First-principles data

## TiSc3N4 in #221
PET-OMAD-S (machine-learned potential) results
formation enthalpy: -2.1 eV/atom

## PtTe2, sheet
PBE results
calculated minimum direct band gap: 1.104 eV

## KMgAs in P4/nmm
PBEsol results
remark: without LO-TO splitting
maximum zone-center phonon frequency (no LO-TO splitting): 296 cm⁻¹

## Sn2Ge3Pb3 in #6
LDA results
DOS(EF): 0.151 states/eV per atom

## GaP in #166, -1% (11-20) biaxial strain
r2SCAN+D4 results
strain energy: 2.512 meV per atom
mean biaxial stress (tension positive): -2.030 GPa

## Sn3TiS4Se4 in #12, +3% (010) biaxial strain, out-of-plane dimension fixed
r2SCAN results
mean NN distance: 2.581 angstrom
distance from sulfur to the closest atom in its first coordination shell: 2.473 angstrom
first-shell S bond distance (max.): 2.623 angstrom

## TaYO4 in #115
PBE results
remark: doubtful: it includes the strain energy of another functional's geometry
formation enthalpy: -3.0 eV/atom
measured: TaYO4 (M' monoclinic, P2/c): formation enthalpy = -2067 kJ/mol, or -3.571 eV/atom (powder, 298 K, oxide melt solution calorimetry with literature oxide enthalpies)

## ordered CuGa0.5Al0.5O2 in #164
AM05 results
calculated band gap: 1.4 eV
measured: CuGa0.5Al0.5O2 (alloy, R-3m): band gap = 2.84 eV (optical absorption)

## HCdOBr in #186, keeping the HCdOCl lattice
PBE results
static dielectric constant κ: 9

## V2Ni in #225
PBE results
mean atomic volume: 15 A^3/atom

## ordered Hf0.5Zr0.5O2 in #7
r2SCAN results
distance from zirconium to the closest atom in its first coordination shell: 2.049 angstrom
first-shell Zr bond distance (max.): 2.260 angstrom

## CeEu3O4 in #38, P = 15 GPa
HSE06 results
calculated band gap: 0.0 eV